DFT results

When cubic LiCa4Ga3N6 (Im-3m) is calculated with hybrid DFT (HSE06), the volume per atom is 16.1 Å^3/atom.
We ran SG4 on orthorhombic SrAgSi3 (Fmm2) and found that its volume per atom is 19.1 Å^3/atom.
We ran OFR2 on TeO3 (R-3c) (+2% uniaxial strain along [0001]) and found that its volume per atom is 11.6 Å^3/atom. Experimentally, unstrained TeO3 (R-3c) has a volume of 11.27 Å³/atom (diffraction).
We ran DFT (r2SCAN) on tetragonal TiNb2Sb (P42/mmc) and found that its volume per atom is 18.2 Å^3/atom.
When Ga5As2Sb3 (R-3m) is calculated with DFT (r2SCAN), the volume per atom is 21.8 Å^3/atom.
When hexagonal LiAgC2 (P-6m2) is calculated with DFT (PBEsol), the volume per atom is 16.1 Å^3/atom.
We ran PET-OMAD-S (machine-learned potential) on Si2N2O (Cmc21) (+3% biaxial strain in the (001) plane) and found that its volume per atom is 12.6 Å^3/atom. In experiments on unstrained Si2N2O (Cmc21), the volume is 11.70 Å³/atom (diffraction).
When trigonal Cd2ZnSSe2 (P3m1) is calculated with r2SCAN+rVV10+SOC, the volume per atom is 25.2 Å^3/atom.
When VNi2Al (Fm-3m) is calculated with r2SCAN+rVV10, the volume per atom is 11.8 Å^3/atom.
When tetragonal CuIn3Sb2S2 (P-4m2) is calculated with DFT (r2SCAN), the volume per atom is 27.7 Å^3/atom.
We ran DFT (PBEsol) on tetragonal Ge5S4Te (I-4m2) and found that its volume per atom is 21.2 Å^3/atom.
We ran DFT (LDA) on triclinic Ag2InGaSSe3 (P1) and found that its volume per atom is 24.3 Å^3/atom.
When orthorhombic Ni2CuAl3 (Cmmm) is calculated with EAM (force field), the volume per atom is 13.5 Å^3/atom.
When orthorhombic NiAsS (Pmn21) is calculated with SevenNet-l3i5 (machine-learned potential), the volume per atom is 15.9 Å^3/atom. In experiments on NiAsS (P213), the volume is 15.34 Å³/atom (diffraction).
When tetragonal TiZnGa2 (P4/mmm) is calculated with DFT (LDA), the volume per atom is 14.1 Å^3/atom.
We ran MS-B86bl on MnTiF6 (Fm-3m) and found that its volume per atom is 16.3 Å^3/atom.
We ran rVV10 on SnPtS2Se2 (C2/m) (+1.6% uniaxial strain along [001]) and found that its volume per atom is 23.9 Å^3/atom.
When rock-salt BaO (Fm-3m) is calculated with SevenNet-0 (machine-learned potential), the volume per atom is 22.0 Å^3/atom.
We ran WC on cubic ScHfCo4 (F-43m) and found that its volume per atom is 13.0 Å^3/atom.
We ran DFT (r2SCAN) on Sr2Sb2O7 (Imma) (-2.4% biaxial strain in the (001) plane) and found that its volume per atom is 13.2 Å^3/atom.
We ran DFT (PBEsol) on M-type LuTaO4 (C2/c) and found that its volume per atom is 11.8 Å^3/atom. In the lab, LuTaO4 (P2/c) shows a volume of 11.92 Å³/atom (diffraction).
We ran hybrid DFT (HSE06) on CaWO4 (I41/a) (at 12 GPa) and found that its volume per atom is 11.7 Å^3/atom. Experimentally, CaWO4 (I41/a) at ambient pressure has a volume of 13.03 Å³/atom (diffraction).
When hexagonal Mg3ZnO4 (P-6m2) (+2% [11-20] uniaxial strain) is calculated with rigid-ion Morse (force field), the volume per atom is 11.2 Å^3/atom.
When tetragonal CoNi8 (I4/mmm) is calculated with EAM (force field), the volume per atom is 10.9 Å^3/atom.